compound	symmetry	case	theory	remark	cell volume per atom [Å3/atom]	experimental value
Ba₅CuZn₄	P4/mmm	-	GGA-PBEsol	-	31	-
Y₄Zn₂Al	R-3m	-	r²SCAN	-	25	-
NbPt	R-3m	-	PET-OMAD-S (machine-learned potential)	-	16	-
CrRhTe	Cmcm	4 GPa	vdW-DF3-opt1	-	18	-
Rb2LaInO4	P2/m	-	mBEEF	-	18	-
HfAl₂F₈	C2/m	-	r²SCAN	-	13	-
Ag3Zn6Ga2BO12	I222	+2.25% biaxial strain in the (010) plane	SOGGA11	-	12	-
KMnCl₃	Pm-3m	(111)-plane biaxial strain: -2%	MACE-MPA-0 (machine-learned potential)	-	25	-
CoW	Pm-3m	-	EAM (force field)	not the ground state	14	-
ZnY₂SiN₄	I-42m	-	rVV10	-	15	-
KSbSeTe	R3m	-	GGA-PBEsol	-	32	-
ScTiNO₂	Imma	-	HSE	-	11	-
AlNF	C2/m	-	rVV10	doubtful	22	-
NiPtAg₄Cu₁₀	Pm	-1.5% [001] uniaxial strain	r²SCAN	-	13	-
WMo2Te6	C2/m	-	rVV10	-	27	-
Ti₂RuCoSb₂	R3m	-	SevenNet-0 (machine-learned potential)	-	18	-
VSiP	P4/nmm	-	DFT-LDA	-	13	-
CuPt₃Au₃In₃	P3m1	-	GGA-PBEsol	-	19	-
C₆H₆N₄O₂	P-1	(100)-plane biaxial strain: -2%	rVV10	-	9	unstrained C6H6N4O2 (P-1): volume = 9.31 Å³/atom (153 K, diffraction)
Nb₅Ir	Cmmm	4 GPa	PET-OMAD-S (machine-learned potential)	-	17	-
C8H8N18O8	P-1	+1% biaxial strain in the (001) plane	rVV10	-	10	unstrained C8H8N18O8 (P-1): volume = 10.31 Å³/atom (85 K, diffraction)
Pt₅Ti₂Al₇	Cmmm	-	BEEF-vdW	-	15	-
MgHgSn₂P₄	I-4	-	PBEsol+D3	-	24	-
La₄Ni₆Au₂SiGe₇	I-42m	(001)-plane biaxial strain: +1%	r²SCAN	-	18	-
PdCo2PtGe2	P3m1	-	DFT-LDA	-	13	-
Ta₃WCo₈	R3m	nonmagnetic calculation	GGA-PBEsol	-	12	-
NiAuCuIn	P4₂/mmc	-	r²SCAN	-	15	-
NiAs-type NbS	P63/mmc	at 2.5 GPa	HSE12s	-	15	NbS (P63/mmc) at ambient pressure: volume = 15.42 Å³/atom (diffraction)
In₂NBi	P4/nmm	-	r²SCAN	-	22	-
CoPtPdCu	P4mm	spins parallel	AM05	-	13	-
CSe2	P42/mnm	-	r²SCAN+D4	-	31	-
InGaP₂	P3m1	-	revPBE0	-	23	-